1. Ir<sub>8</sub>Fe<sub>3</sub>(100) slab [C2/m, no. 12], 8.1 Å thick: HISS net moment 1.24 μB/atom
2. kesterite ZnCu<sub>2</sub>GeTe<sub>4</sub>: DFT-HSE06 computed band gap 0.56 eV
3. In6Ga2As4SbP3 [Fmm2]: MACE-MPA-0 (machine-learned potential) energy of formation -0.24 eV/atom
4. Al<sub>2</sub>PdPtCa [P4/nmm, no. 129], neutral Pt-on-Al antisite (Pt<sub>Al</sub>) (4-fold site), 30-site supercell: HSEsol density of states within about 0.4 eV of the Fermi level 0.364 states/eV per atom
5. CrMgO<sub>3</sub> [R-3, no. 148], Ga dopant on a Cr site (Ga<sub>Cr</sub>), sublattice concentration 1/8: DFT-r2SCAN lattice constant a 4.976 Å, lattice constant c 13.72 Å, mean distance from the doped site to its 6 nearest neighbours 1.998 Å, change in volume per atom 0.330 %
6. Au<sub>6</sub>PdMg [Fmmm, no. 69]: DFT-PBEsol lowest optical phonon at the zone centre (negative if imaginary) 60.20 cm⁻¹
7. SnNi<sub>2</sub>Ce<sub>2</sub>(001) slab [Immm, no. 71], 3.9 Å thick: PBEsol+SOC net moment 0.40 μB/atom
8. PtBa<sub>3</sub>O<sub>4</sub> [I4/mmm, no. 139], neutral Ba monovacancy (V<sub>Ba</sub>) (4-fold site), 32-atom supercell, elemental reference states: mBEEF (remark: doubtful: it includes the strain energy of another functional's geometry) defect formation energy 3.45 eV
9. GaPtMo<sub>6</sub> [Pm-3, no. 200], neutral Mo monovacancy (V<sub>Mo</sub>), 32-atom supercell, elemental reference states: MS-PBEl (remark: doubtful: it includes the strain energy of another functional's geometry) defect formation energy 2.99 eV
10. Zn<sub>6</sub>Se<sub>4</sub>TeS [C222, no. 21]: PET-MAD-S 1.6 (machine-learned potential) volume 23.1 Å³/atom
11. Y3IrPdAgIn3 [P3], neutral In vacancy, 27-atom cell: DFT-HSE06 density of states within about 0.4 eV of the Fermi level 0.445 states/eV per atom
12. IrW(110) slab [P4/mmm, no. 123], 7.8 Å thick: DFT-r2SCAN surface energy 3.69 J/m2
13. Ag<sub>2</sub>BeSiSe<sub>4</sub> [I-4, no. 82]: r2SCAN+rVV10 energy of formation -0.47 eV/atom
14. Zn<sub>5</sub>Mg<sub>3</sub>Se<sub>4</sub>Te<sub>4</sub> [Pm, no. 6], Sb dopant on a Te site (Sb<sub>Te</sub>) (site 3 of 4), sublattice concentration 1/8: r2SCAN+rVV10 (remark: doubtful: it includes the strain energy of another functional's geometry) substitution energy 1.90 eV
15. Ba3Ir4Ge16 [Fmmm], Y substituting for Ba (18-fold site), 1 in 6: DFT-PBEsol substitution energy 0.70 eV
16. Ti<sub>5</sub>C<sub>2</sub>N<sub>3</sub> [Immm, no. 71]: GFN1-xTB (tight binding) volume 9.5 Å³/atom
17. Mn3WO6 [R-3]: PBEsol+SOC (remark: not the ground state) largest spin moment on one atom 4.389 μB, largest orbital moment on one atom, in size 0.036 μB; vs observed: Mn3WO6 (Ni3TeO6-type, R3): ordered moment 4.4 μB (for Mn, 5 K, neutron powder diffraction)
18. In2Bi2S2SeTe3 [Imm2]: DFT-r2SCAN mean distance from Bi to its 6 nearest neighbours 3.063 Å
19. In3Ga2P5 [C2], (100) surface, 13.5 Å film: DFT (LDA) (remark: doubtful: it includes the strain energy of another functional's geometry) surface energy 1.24 J/m2
20. K2BaMgP2O8 [P-3m1], Bi substituting for P, 1 in 6: HSE06@PBE computed gap between filled and empty levels 3.810 eV
21. CoHfGe [P4/nmm, no. 129], Si dopant on a Ge site (Si<sub>Ge</sub>), sublattice concentration 1/8: DFT-r2SCAN lattice constant a 3.776 Å, lattice constant c 6.351 Å, mean distance from the doped site to its 4 nearest neighbours 2.321 Å, change in volume per atom -0.602 %
22. CoCu2 [P2/m]: DFT-r2SCAN energy of formation 0.13 eV/atom
23. Lu<sub>2</sub>Si<sub>2</sub>O<sub>7</sub>(010) slab [P2<sub>1</sub>/c, no. 14], 15.9 Å thick: r2SCAN+rVV10 electron affinity 2.43 eV
24. WNb<sub>3</sub>Si<sub>2</sub>C<sub>6</sub> [P3m1, no. 156], neutral C monovacancy (V<sub>C</sub>) (site 1 of 6), 36-site supercell: DFT-PBEsol density of states within about 0.4 eV of the Fermi level 0.480 states/eV per atom